Computed values

GGA-PBE gives Au₆SnGe (space group Pmm2) a V/N of 19.1 Å³/atom.

optB88-vdW predicts that Lu2Si2O7 (space group C2/m) (+3% biaxial strain in the (001) plane) has a V/N of 13.0 Å³/atom. Experimentally, unstrained Lu2Si2O7 (C2/m) has a volume of 12.51 Å³/atom (293 K, diffraction).

PET-OMat-S (machine-learned potential) predicts that HfZrTaN₃ (space group P3̄m1) has a V/N of 11.5 Å³/atom.

MACE-MPA-0 (machine-learned potential) predicts that Zn₂SSe (space group P4̄m2) has a V/N of 21.9 Å³/atom.

MACE-MPA-0 (machine-learned potential) predicts that W2MoO9 (space group Cmmm) (+1.5% uniaxial strain along [001]) has a V/N of 15.8 Å³/atom.

MACE-MPA-0 (machine-learned potential) gives TiPtSi (space group Pnma) ((001) biaxial strain, ε = +1%) a V/N of 15.2 Å³/atom.

GGA-PBE predicts that C54-titanium disilicide (under 1.5 GPa pressure) has a V/N of 14.0 Å³/atom. In the lab, TiSi2 (Fddd) at ambient pressure shows a volume of 14.14 Å³/atom (diffraction).

GGA-PBE predicts that Ti₈C₅ (space group R3̄m) has a V/N of 12.4 Å³/atom.

RPBE gives MgCd₄Se₂Te₃ (space group I4̄m2) a V/N of 34.5 Å³/atom.

DFT-LDA gives W5Co3Pt2 (space group P4/mmm) a V/N of 13.4 Å³/atom.

GGA-PBEsol gives NiFe (space group C2/c) a V/N of 10.8 Å³/atom. Measurements on NiFe (P4/mmm) find a volume of 11.49 Å³/atom (diffraction).

GGA-PBE gives Sn₃Ge₃As₈ (space group R3̄m) a V/N of 25.5 Å³/atom.

PET-MAD-S 1.6 (machine-learned potential) predicts that SnNF (space group F4̄3m) has a V/N of 11.8 Å³/atom.

GGA-PBEsol gives Pt4GeSi3 (space group Pm) (-2% uniaxial strain along [100]) a V/N of 15.1 Å³/atom.

PET-OMat-S (machine-learned potential) gives cubic ferric fluoride (space group Pm3̄m) ((001) biaxial strain, ε = -0.8%) a V/N of 14.7 Å³/atom. Measurements on unstrained FeF3 (R-3c) find a volume of 12.98 Å³/atom (diffraction).

PET-MAD-S 1.6 (machine-learned potential) gives In₂GaAlSe₆ (space group R3) (uniaxially strained by -1.5% along [112̄0]) a V/N of 23.2 Å³/atom.

MACE-MPA-0 (machine-learned potential) gives Pb2NiSe2Te (space group P3m1) (remark: doubtful: it relaxed to a cell whose proportions differ from the given one's by over 8%) a V/N of 25.5 Å³/atom.

GGA-PBE predicts that ScTiSO₆ (space group P312) has a V/N of 10.5 Å³/atom.

GGA-PBEsol gives Li2HOCl (space group Pnma) (-1.2% biaxial strain in the (001) plane) a V/N of 14.3 Å³/atom.

MACE-MPA-0+D3(BJ) (machine-learned potential) predicts that SnHf₃O₈ (space group P3m1) has a V/N of 30.2 Å³/atom.

DFT-LDA gives H₂CdO₂ (space group Cm) (uniaxially strained by +1% along [100]) a V/N of 9.4 Å³/atom. In the lab, unstrained H2CdO2 (Cm) shows a volume of 9.85 Å³/atom (diffraction).

MACE-MPA-0 (machine-learned potential) predicts that Ta₄WC₅ (space group R3̄m) ((0001) biaxial strain, ε = -1.5%) has a V/N of 10.9 Å³/atom.

EAM (force field) predicts that Fe₅Co₄Pd (space group P4/m) (uniaxially strained by -0.8% along [110]) has a V/N of 11.7 Å³/atom.

rev-vdW-DF2 predicts that GeBi2Te4 (space group R3m) has a V/N of 32.6 Å³/atom. In experiments on GeBi2Te4 (R-3m), the volume is 29.61 Å³/atom (diffraction).